DFT results

| formula | symmetry | functional | remark | result | measured |
|---|---|---|---|---|---|
| L12 GeNi3 | Pm-3m | PBEsol | - | near-Fermi-level density of states (DOS, window half-width ≈ 0.4 eV) 0.686 states/eV per atom; shear modulus (VRH average) 98.35 GPa; Young's modulus (Voigt–Reuss–Hill average) 256.4 GPa; elastic stiffness constant C11 313.1 GPa; elastic stiffness constant C12 169.2 GPa; elastic stiffness constant C44 121.2 GPa | C11 263 GPa (single crystal), C12 143 GPa (single crystal), C44 103 GPa (single crystal) |
| BaMg2O8P2 | R-3 | LDA | doubtful: it includes the strain energy of another functional's geometry | formation energy per atom -3.11 eV atom⁻¹ | - |